Simulation summary

Crystal & Space group & Theory & Remark & ω$_{max}$(Γ) [cm-1] & observed \\
\hline
Al$_{2}$O$_{3}$ & P6$_{3}$/mmc, #194 & HSE06 & without LO-TO splitting & 856 & Al2O3 (corundum, R-3c): highest zone-centre phonon 751 cm⁻¹ (ceramic, Raman backscattering) \\